Simulation summary

Calculations on Cs3RbAuBr3 [Amm2] with optB86b-vdW (remark: doubtful: it includes the strain energy of another functional's geometry) yield a ΔH$_f$ of -1.59 eV per atom.
Calculations on PbCl$_2$ [P2$_1$/m] (under biaxial strain of +0.5% in the (100) plane) with DFT-r2SCAN (remark: without LO-TO splitting) yield a maximum zone-center phonon frequency (no LO-TO splitting) of 192 cm^-1.
Calculations on NbNi3 [Pmmn] (+1% uniaxial strain along [010]) with DFT-r2SCAN yield an average volume per atom of 12.1 Å³/atom. When unstrained NbNi3 (Pmmn) is measured, the volume is 12.44 Å³/atom (diffraction).
With PET-OMAD-S (machine-learned potential), we obtain for Zn$_2$Hg$_3$SeTe$_4$ [R3m] a frequency of the lowest Γ-point optical mode (negative values denote imaginary frequencies) of 16.04 cm^-1.
With DFT-PBEsol, we obtain for In$_3$N$_2$P [P3m1] (+3% strain along the [11-20] axis, no transverse cell relaxation) a frequency of the lowest Γ-point optical mode (negative values denote imaginary frequencies) of 35.90 cm^-1.
Calculations on NiPd$_2$Ta [P4/mmm] ((001) biaxial strain, ε$_∥$ = -3.6%, ε$_⊥$ = 0) with vdW-DF2 yield a magnetic moment per atom of 0.13 Bohr magnetons per atom.
Calculations on AlZn$_3$Cu$_4$ [I4/mmm] with DFT-r2SCAN yield a ΔH$_f$ of -0.15 eV per atom.
With DFT-r2SCAN, we obtain for Cu$_2$CoSrO$_4$ [P4/mmm] (remark: doubtful: the cell isn't fully relaxed) a mean density of states in a window of roughly ±0.4 eV centred on E$_F$ of 0.499 states/eV per atom, a spin polarization P close to the Fermi level of -29.91 %, a largest local magnetic moment (spin contribution) of 1.902 Bohr magnetons and a SrCu$_3$O$_4$–SrCo$_3$O$_4$ mixing energy (P4/mmm endmembers as reference) of -20.47 meV per atom.